Computed values

- Dy2Ni3B6 in Cmmm, (010) surface, ending in Dy over Dy: r²SCAN work function 2.86 eV
- tetragonal LuPt2Si2 in No. 129, (001) slab, Pt termination above 2 Si: r²SCAN work function 4.80 eV
- BaMgAu2Zn2 in P-3m1, (10-10) surface, ending in AuZn over BaMg: r²SCAN work function 3.82 eV
- hexagonal SrNi3Ge2 in No. 194, (10-10) slab, half a plane of SrNi termination above NiGe: r²SCAN work function 3.22 eV
- tetragonal YNi2Ge2 in No. 139, (101) slab, Y termination above Ni: r²SCAN work function 2.56 eV
- hexagonal Zr3Fe3GaGe2 in No. 189, (10-10) slab, Zr termination above Ge: r²SCAN work function 3.69 eV
- η-Ti3Cu3O, (110) slab, Ti2Cu3O termination above Cu: r²SCAN work function 3.67 eV
- MgZr3PdPt2Al2 in Amm2, (010) surface, ending in Al over Pt: r²SCAN work function 4.59 eV
- cubic Pb in No. 225, (111) slab, Pb termination above Pb: r²SCAN work function 3.59 eV [measured: work function 3.8 eV ((111) face, 78 K, constant-current STS of field emission resonances)]
- trigonal Sc10Ge6C in No. 162, (10-10) slab, 2 Ge termination above 2 Sc: r²SCAN work function 4.74 eV
- rhombohedral Sn4As3 in No. 166, (10-11) slab, As termination above Sn, Sn, As and Sn: r2SCAN+rVV10 work function 4.54 eV
- cubic ErCu4Au in No. 216, (111) slab, Au termination above Cu: r²SCAN work function 4.58 eV
- orthorhombic LaZn2 in No. 74, (011) slab, La termination above Zn: r²SCAN work function 2.72 eV
- V3AlC2 in P63/mmc, (0001) surface, ending in Al over V: r²SCAN work function 4.26 eV
- Mo3NiB3 in Cmcm, (001) surface, ending in Ni over MoB: r²SCAN work function 4.66 eV
- orthorhombic CaAuAl in No. 62, (101) slab, CaAu termination above Ca: r²SCAN work function 2.75 eV
- η-MgZn2 in P63/mmc, (10-11) surface, ending in half a plane of Zn over 2 Zn: r²SCAN work function 4.16 eV
- rhombohedral Sc8C3N in No. 166, (01-15) slab, 2 Sc termination above CN: r²SCAN work function 3.39 eV
- rhombohedral Ni3AuSi6 in No. 166, (01-12) slab, Si termination above Si and NiSi: r²SCAN work function 4.93 eV
- hexagonal ScMnGe in No. 189, (0001) slab, Mn3Ge2 termination above Sc3Ge: r²SCAN work function 4.45 eV
- hexagonal Sc3ZnAl3Ge2 in No. 189, (0001) slab, Al3Ge2 termination above Sc3Zn: r²SCAN work function 4.73 eV
- cubic Cr3GaC in No. 221, (100) slab, Cr2C termination above CrGa: r²SCAN work function 4.34 eV
- hexagonal CaYPd4In2 in No. 187, (10-11) slab, In termination above Y: r²SCAN work function 3.43 eV
- orthorhombic ScTi4N5 in No. 71, (010) slab, ScTi4N5 termination above ScTi4N5: r²SCAN work function 2.61 eV